DFT-HSE06 gives zinc orthovanadate (C2/m) a calculated band-gap energy of 4.38 eV. As measured, Zn3V2O8 (Cmce) has a band gap of 2.96 eV (powder, UV-vis absorption edge with integrating sphere).
DFT-r2SCAN gives TiPdAu (I4mm) ([110] axis strained uniaxially by -2%) a calculated band-gap energy of 0.00 eV.
DFT-HSE06 gives Cs3InF6 (I4/mmm) a calculated band-gap energy of 6.71 eV.
PBEsol+DMFT predicts that L12 PtNi3 (Pm-3m) (+3% uniaxial strain along [110]) has a calculated band-gap energy of 0.00 eV.
GW (G0W0@HSE06) gives C2N2S2Se (Pnma) (1 GPa) a calculated band-gap energy of 4.42 eV.
DFT (LDA) predicts that Ba2YAuO6 (Fm-3m) has a calculated band-gap energy of 1.52 eV.
HSEsol gives Mo4IrRhNi2 (P4/mmm) a calculated band-gap energy of 0.00 eV.
B3LYP predicts that carbon tetraiodide (I-42m) ([110] axis strained uniaxially by -1.6%) has a calculated band-gap energy of 2.42 eV.
DFT-r2SCAN predicts that NiAs-type aluminum arsenide (P6_3/mmc) ([0001] axis strained uniaxially by -2%) has a calculated band-gap energy of 0.00 eV. As measured, unstrained AlAs (F-43m) has a band gap of 2.2 eV (0 K).
DFT-PBEsol gives Zn2SiS4 (I-42d) a calculated band-gap energy of 2.22 eV.
LDA (VWN) gives Nb3Ru2Mo4 (P-3m1) a calculated band-gap energy of 0.00 eV.
DFT-r2SCAN gives ZrSiC2 (P3m1) a calculated band-gap energy of 0.60 eV.
DFT-HSE06 predicts that Pb7SnSe8 (Fm-3m) ((001)-plane biaxial strain: +1%, cell clamped out of plane) has a calculated band-gap energy of 0.43 eV.
DFT-HSE06 predicts that Co3PtNi2 (P2/m) ([010] axis strained uniaxially by +2.25%) has a calculated band-gap energy of 0.00 eV.
evGW@r2SCAN predicts that silicon (C2/m) (biaxially strained by +1.2% in the (010) plane) has a calculated band-gap energy of 1.08 eV. Measurements on unstrained Si (cubic, Fd-3m) find a band gap of 1.11 eV.
DFT-PBEsol gives ErSnO (P4/nmm) a calculated band-gap energy of 0.00 eV.